Within r²SCAN+rVV10, Cu3Sb2 (space group P3) is found to have a ρ of 7.56 g/cm³, a decomposition energy (negative if stable) of 19 meV atom⁻¹, an E_coh per atom of 3.58 eV atom⁻¹ and a D(E_F) of 0.22 per eV per atom.
Within r2SCAN meta-GGA, YMnNi2Ge2 (space group P-3m1) is found to have a mean atomic volume of 15.7 Å³ per atom.
The (210) surface plane of Mo2O3 (molybdenum sesquioxide) (space group P4/mbm) was studied in r2SCAN meta-GGA, where its surface energy σ equals 0.64 J/m².
the (102) WFe4SiB2 surface (space group I4/mcm) was studied in r2SCAN meta-GGA, where its surface energy σ equals 2.38 J/m².
TiGeNbTe4 (space group P-1) was studied in r²SCAN+rVV10 (remark: the magnetic order is undecided), where its magnetic moment equals 0.06 μB per atom.
Within r2SCAN meta-GGA, HfNbMn4Al2 (space group P4/mmm) is found to have an incompressibility of 91 GPa.
Ta4N5 (space group I4/m) was studied in r2SCAN meta-GGA, where its ρ equals 13.12 g/cm³, its decomposition energy (negative if stable) equals 52 meV atom⁻¹, its E_coh per atom equals 7.47 eV atom⁻¹ and its D(E_F) equals 0.16 per eV per atom.
Within r²SCAN+U, MgZn2FeSn2O8 (space group P2221) is found to have a largest local moment of 3.45 μB, a magnetization of 0.00 T and an energy by which FM order is favored over the best competing order of -1 meV per magnetic atom.
Within r²SCAN+U, LiFeP2O7 (lithium iron(III) pyrophosphate) (space group P-1) is found to have a magnetic moment of 0.00 μB per atom.
Within r2SCAN meta-GGA, Zr2GeO2 (space group Amm2) is found to have an enthalpy of formation of -2.42 eV atom⁻¹.
MoMn3As3 (space group C2/m) was studied in r²SCAN+rVV10, where its ρ equals 6.99 g/cm³, its decomposition energy (negative if stable) equals 38 meV atom⁻¹, its E_coh per atom equals 4.01 eV atom⁻¹ and its D(E_F) equals 0.43 per eV per atom.
Within r2SCAN meta-GGA, SrCuScF6 (space group P1) (remark: the magnetic order is undecided) is found to have a magnetic moment of 0.04 μB per atom.
Ca2Fe6O11 (space group R-3m) was studied in r2SCAN meta-GGA, where its largest local moment equals 3.44 μB, its magnetization equals 0.00 T and its energy by which FM order is favored over the best competing order equals -415 meV per magnetic atom.
Co2Hf2NbN5 (space group P1) was studied in r2SCAN meta-GGA, where its energy by which FM order is favored over the best competing order equals -44 meV per magnetic atom.
CaCuSnS2 (space group P2_1/m) was studied in r2SCAN meta-GGA, where its enthalpy of formation equals -1.10 eV atom⁻¹.
Within r2SCAN meta-GGA, PtInSi2 (space group P-1) is found to have an enthalpy of formation of -0.33 eV atom⁻¹.
BaHfSe3 (space group Pnma) (start: r²SCAN) was studied in GW (G0W0@r²SCAN), where its calculated band gap equals 1.43 eV.
Within r2SCAN meta-GGA, Zr7B3 (space group P-6m2) is found to have a mean atomic volume of 17.4 Å³ per atom.
Cu2CSe3 (space group P-1) was studied in r²SCAN+rVV10, where its magnetic moment equals 0.00 μB per atom.
Within r²SCAN+rVV10, Sc2GeSe5 (space group P-1) is found to have a magnetic moment of 0.00 μB per atom.
ZnSnSe2 (space group I4/mcm) was studied in r²SCAN+rVV10, where its magnetic moment equals 0.00 μB per atom.
NiHf2GeTe5 (space group Pm) was studied in r²SCAN+rVV10, where its mean atomic volume equals 28.0 Å³ per atom.
Within r2SCAN meta-GGA, La2Fe3Sn5 (space group Pmmm) (remark: the magnetic order is undecided) is found to have a largest local moment of 2.83 μB, a magnetization of 0.37 T, a spin polarization ratio at the Fermi energy (absolute value) of 15 % and an energy by which FM order is favored over the best competing order of 0.0 meV per magnetic atom.
Within r²SCAN+rVV10, tetragonal thallium indium ditelluride (space group I4/mcm) is found to have a mean atomic volume of 32.8 Å³ per atom. In the lab, it shows a volume of 32.38 Å³/atom (diffraction).